{"compound": "bismuth orthotantalate", "space_group": "P-1, no. 2", "method": "an optimally tuned hybrid with spin-orbit coupling", "calculated band gap [eV]": 4.1, "measured": "band gap 3.06 eV (powder, UV-vis diffuse reflectance)"}
{"compound": "MgZr₂O₅", "space_group": "Cmcm, no. 63", "method": "hybrid DFT (HSE06)", "calculated band gap [eV]": 6.0}
{"compound": "CaNbO₄", "space_group": "P2₁/c, no. 14", "method": "hybrid DFT (HSE06)", "calculated band gap [eV]": 2.8}
{"compound": "Na2UTiO6", "space_group": "P21/c", "method": "HSEsol", "calculated band gap [eV]": 3.8}